Simulation summary

crystal  space group  lab value  method  bulk modulus [GPa]
cubic ZnTm  Pm-3m  bulk modulus = 70.7 GPa (300 K)  HSE06  67
orthorhombic GaLiO2  Pna2_1  -  SCAN  106
triclinic CuWO4  P-1  bulk modulus = 139 GPa (triclinic cuproscheelite, high-pressure powder x-ray diffraction)  vdW-DF3-opt2  111
cubic Laves phase Al2Ca  -  bulk modulus = 47 GPa  r2SCAN  61
ErPdBi  F-43m  -  r2SCAN+D4  93
hexagonal WB4  P6_3/mmc  WB4 (hexagonal hP10, P63/mmc): bulk modulus = 262.5 GPa (single crystal, 295 K, single-crystal X-ray diffraction under pressure to 54 GPa)  PET-MAD, Reuss's bound at 300 K, on a structure that the potential relaxed and DFT didn't  285
CrPdO2 delafossite  -  -  HSEsol  209
cubic Bi4Si3O12  I-43d  -  LAK  63
CaCu5-type Ni5La  -  bulk modulus = 127 GPa (hexagonal)  rVV10  136
tetragonal Li2B4O7  I4_1cd  -  B3LYP, Reuss's bound, as under hydrostatic pressure  40
hP12-WB2  P63/mmc  bulk modulus = 349 GPa (powder, ultrasonic)  B3LYP  323
SrIn2As2  P63/mmc  -  PBE0  51